First-principles data

Q: What does PBEsol give for Ga_Si (site 2 of 3) in beta-calcium metasilicate (P-1, no. 2) (on 1 of 6 sublattice sites)?
A: The lattice constant a is 7.143 Å, the lattice constant b is 7.389 Å, the lattice constant c is 7.982 Å, the mean distance from the doped site to its 4 nearest neighbours is 1.820 Å and the change in volume per atom is 2.521 %.

Q: What does PBEsol give for Ga₂AsCl (Pmn2₁, no. 31) (remark: doubtful)?
A: The density of states within about 0.2 eV of the Fermi level is 0.056 states/eV per atom.

Q: What does PBEsol give for the (0001) surface of α-quartz GeO2 (P3221) (11.4 Å film)?
A: The surface energy is 0.59 J/m2.

Q: What does PBEsol give for the (100) surface plane of Ga₂InN₃ (Cmc2₁, no. 36) (5.0 Å thin film)?
A: The calculated band gap is 1.16 eV.

Task: estimate the LDA result for the (100) surface of Ni3Sn (Pmmn) (4.2 Å film).
Answer: density of states within about 0.2 eV of the Fermi level 1.436 states/eV per atom

Experimentally, SnSe2 (P-3m1) has a smallest direct gap of 1.62 eV (optical measurement).
Q: What does MS2 give for CdI2-type tin diselenide?
A: The calculated smallest direct gap is 1.465 eV.

Q: What does PBE give for a sheet of Sc3Sb2AsSe3Te6 (remark: doubtful)?
A: The ionization energy is 5.81 eV.

Task: estimate the rSCAN result for the (100) surface plane of GaB₂N₃ (Imm2, no. 44) (5.4 Å thin film).
Answer: ionization energy 6.10 eV

Task: estimate the PBEsol result for the (11-20) surface of Co2Cu (P-3m1) (3.7 Å film).
Answer: surface energy 2.54 J/m2

Task: estimate the PBE+D3(BJ) result for SbNbS4 (P3m1).
Answer: density of states within about 0.4 eV of the Fermi level 0.531 states/eV per atom

Q: What does PBE give for W₂TaSi₆ (Fmmm, no. 69)?
A: The lattice constant a is 4.599 Å, the lattice constant b is 7.976 Å, the lattice constant c is 13.79 Å, the density is 9.414 g/cm³, the mean distance to the nearest neighbour is 2.639 Å and the shortest distance between two atoms is 2.632 Å.

Task: estimate the r2SCAN result for ordered RbCl₀.₅I₀.₅ (P4/mmm, no. 123).
Answer: volume 36.9 Å³/atom

Task: estimate the PBE result for neutral V_W (site 1 of 2) in CrMoW₂N₄ (P3m1, no. 156) (32-atom simulation cell) (remark: doubtful).
Answer: density of states within about 0.4 eV of the Fermi level 0.447 states/eV per atom, spin polarisation near the Fermi level 7.10 %, net spin moment of the cell 0.801 μB and largest spin moment on one atom 2.150 μB

Q: What does LDA give for PtHgSi2 (P-3m1)?
A: The volume is 18.3 Å³/atom.

Task: estimate the PBE+D3(BJ) result for neutral V_Ga in GaInSSe (P-6m2, no. 187) (supercell size: 32 atoms, reference: pure elements).
Answer: defect formation energy 3.01 eV

Q: What does PBE give for a (001) film of CrP (about 9 Å thick, with As for the outermost P) (remark: doubtful)?
A: The calculated band gap is 0.00 eV.

Task: estimate the PBEsol result for a thin film exposing the (110) face of GaZnNi₂ (slab thickness of about 8 Å).
Answer: density of states within about 0.2 eV of the Fermi level 0.538 states/eV per atom

Task: estimate the r2SCAN result for the (100) surface plane of CuTi₂ (I4/mmm, no. 139) (5.8 Å thin film).
Answer: surface energy 2.23 J/m2

Task: estimate the PW91 result for ZrTa3C4 (Pm-3m).
Answer: density of states within about 0.4 eV of the Fermi level 0.306 states/eV per atom

Experiment gives Pd (fcc, Fm-3m) a mean surface energy of 2.1 J/m².
Q: What does PBEsol give for the (0001) surface plane of dhcp palladium (6.8 Å thin film)?
A: The surface energy is 1.65 J/m2.

Task: estimate the rev-vdW-DF2 result for a two-dimensional (2D) nanosheet of PdPtSe₂S₂ (Pc, no. 7) (1 monolayer).
Answer: energy of formation -0.17 eV/atom

Task: estimate the r2SCAN result for Sn substituting for Nb in Ta2NbC3 (P-3m1) (1 in 4).
Answer: lattice constant a 3.176 Å, lattice constant c 7.767 Å, mean distance from the doped site to its 6 nearest neighbours 2.270 Å and change in volume per atom 1.378 %

Task: estimate the rev-vdW-DF2 result for Mo₄S₃Se₂Te₃ (Pm, no. 6).
Answer: volume 22.0 Å³/atom

Q: What does PBEsol+D3(BJ) give for the (110) surface of zinc-blende GaN (F-43m) (6.4 Å film) (remark: doubtful: it includes the strain energy of another functional's geometry)?
A: The surface energy is 2.45 J/m2.

Q: What does PBEsol give for the (010) surface of BaSeO3 (P21/m) (5.6 Å film)?
A: The surface energy is 0.45 J/m2.

Q: What does optB88-vdW give for the (110) surface plane of MoNb (I4₁/amd, no. 141) (4.5 Å thin film) (remark: doubtful: it includes the strain energy of another functional's geometry)?
A: The surface energy is 2.67 J/m2.

Task: estimate the SevenNet-l3i5 (machine-learned potential) result for neutral V_As (site 2 of 5) in Ga₈In₂As₅Sb₅ (P1, no. 1) (supercell size: 40 atoms, reference: pure elements).
Answer: defect formation energy 2.21 eV

Q: What does PBEsol give for a (110) film of YPbPS (about 12 Å thick (on the ordered crystal's own axes))?
A: The work function is 3.37 eV.

Task: estimate the PBEsol result for the (11-20) surface plane of ordered Si₀.₅Ge₀.₂₅Sn₀.₂₅ (R3m, no. 160) (H-capped slab of thickness 6.1 Å).
Answer: ionization energy 4.70 eV

Q: What does r2SCAN give for the (010) surface of Ga2InP2As (Imm2) (12.0 Å film)?
A: The electron affinity is 4.35 eV.

Q: What does HSE06@PBE give for the (10-10) surface plane of In₅AlN₆ (P31m, no. 157) (15.8 Å thin film)?
A: The calculated smallest direct gap is 1.233 eV.

Task: estimate the PBE result for neutral In_Al (7-fold site) in ordered CuIn₀.₅Al₁.₅ (Fmm2, no. 42) (supercell size: 36 atoms, reference: pure elements) (remark: doubtful).
Answer: defect formation energy 0.39 eV